Computed values

Compound	Space group	System	Method	Remark	Calculated lowest direct bandgap [eV]	experiment
GaSb-I	-	at p = 2 GPa	B3PW91	-	1.343	GaSb (F-43m) at ambient pressure: band gap = 0.8 eV (80 K, optical absorption edge)
SiGeO<sub>4</sub>	Cmmm, orthorhombic	-	MS2	-	3.389	-
cubic AlP	-	-4.5% (001) biaxial strain	SCAN	-	3.602	unstrained AlP (F-43m): smallest direct gap = 3.6 eV (298 K, at zone centre)
alpha-NaAlO<sub>2</sub>	-	-	GW (G₀W₀@PBE)	-	7.654	-
magnesite (MgCO<sub>3</sub>)	R-3c, rhombohedral	+1.6% (10-10) biaxial strain	TPSS	-	5.818	-
GaBP<sub>2</sub>	P3m1, trigonal	+2% (0001) biaxial strain	GW (G₀W₀@PBE)	-	1.575	-
Ba<sub>2</sub>ZnWO<sub>6</sub> (barium zinc tungsten oxide)	Fm-3m, cubic	at p = 8 GPa	HSE06@PBE	-	5.037	-
Ge-I	-	at p = 2 GPa	DFT-LDA	doubtful: the gap is so narrow that the bands may be crossed or inverted	0.050	-